Computed values

When ZrCl3 in P63/mcm is calculated with LDA (remark: doubtful: the k-points may have missed a band edge, or a crossing of bands), the mean density of states in a window of roughly ±0.2 eV centred on EF is 0.356 states/eV per atom.

We ran PBE on cubic LaSe in Fm3̄m, #225 (in the unit cell of LaS) and found that its mean density of states in a window of roughly ±0.2 eV centred on EF is 0.550 states/eV per atom, its mean magnitude of the group velocity on the Fermi surface is 7.280 10⁵ m/s, its Hill shear modulus is 38.81 GPa, its polycrystalline Young's modulus (Hill) is 104.4 GPa, its elastic modulus C11 is 278.9 GPa and its elastic modulus C12 is 29.31 GPa.

When hexagonal HfN in P6₃/mmc, #194 is calculated with PBEsol, the mean density of states in a window of roughly ±0.2 eV centred on EF is 0.255 states/eV per atom.

When L10 FePd in P4/mmm, #123 is calculated with SCAN, the mean density of states in a window of roughly ±0.2 eV centred on EF is 0.603 states/eV per atom, the mean magnitude of the group velocity on the Fermi surface is 5.401 10⁵ m/s, the spin polarization around the Fermi energy is -58.08 % and the largest on-site spin moment is 3.217 μB. When FePd (P4/mmm) is measured, the ordered moment is 3.01 μB (for Fe, extrapolated from room temperature to 0 K, by neutron diffraction).

We ran r2SCAN on C16 Zr₂Ni (uniaxial [100] strain of -4.5%) and found that its mean density of states in a window of roughly ±0.2 eV centred on EF is 0.926 states/eV per atom, its energy difference ΔE with respect to the unstrained lattice is 6.834 meV atom⁻¹ and its uniaxial normal stress (compression negative) is -2.749 GPa.

When GdCrGe3 in P63/mmc is calculated with WC, the mean density of states in a window of roughly ±0.2 eV centred on EF is 0.425 states/eV per atom, the spin polarization around the Fermi energy is -65.36 % and the largest on-site spin moment is 6.804 μB.

When tetragonal TiAl in P4/nmm, #129 is calculated with WC, the mean density of states in a window of roughly ±0.2 eV centred on EF is 0.928 states/eV per atom and the mean magnitude of the group velocity on the Fermi surface is 2.650 10⁵ m/s.

We ran SCAN on tetragonal RuAl₃Cu₂ in P4mm, #99 (at 1.5 GPa) and found that its mean density of states in a window of roughly ±0.2 eV centred on EF is 0.540 states/eV per atom.

When Au2SrSnO4 in P-3m1 (+2.4% biaxial strain in the (10-10) plane) is calculated with PBEsol (remark: doubtful: the average over energy may be far from the value at the Fermi level itself, and can even change the other way), the mean density of states in a window of roughly ±0.2 eV centred on EF is 0.708 states/eV per atom.

We ran LDA (VWN) on rhombohedral BiFeO₃ in R3c, #161 (remark: not the ground state) and found that its mean density of states in a window of roughly ±0.2 eV centred on EF is 0.671 states/eV per atom, its spin polarization around the Fermi energy is -61.93 % and its largest on-site spin moment is 2.466 μB. Measurements on it find an ordered moment of 4.11 μB (rhombohedrally distorted perovskite, single crystal, for Fe).

When tetragonal BeSnSi₂P₄ in I4̄, #82 (at 4 GPa) is calculated with PBE, the mean density of states in a window of roughly ±0.2 eV centred on EF is 0.410 states/eV per atom.

We ran PBE on tetragonal Sr₂ZrRuO₆ in I4/m, #87 (+2.4% [001] uniaxial strain, lateral dimensions fixed) and found that its mean density of states in a window of roughly ±0.2 eV centred on EF is 0.266 states/eV per atom, its spin polarization around the Fermi energy is -97.97 % and its largest on-site spin moment is 1.340 μB.

When trigonal ZrTa₂C₂Si in P3̄m1, #164 is calculated with PBEsol, the mean density of states in a window of roughly ±0.2 eV centred on EF is 0.596 states/eV per atom.

We ran PBE on tetragonal MoCuCo₂ in P4/mmm, #123 and found that its mean density of states in a window of roughly ±0.2 eV centred on EF is 1.111 states/eV per atom and its mean magnitude of the group velocity on the Fermi surface is 2.598 10⁵ m/s.

When rhombohedral SiC in R3m, #160 (at 6 GPa) is calculated with PBEsol, the mean density of states in a window of roughly ±0.2 eV centred on EF is 0.154 states/eV per atom.

We ran LAK on Cs4Si3Se3 in Fmm2 and found that its mean density of states in a window of roughly ±0.2 eV centred on EF is 0.274 states/eV per atom.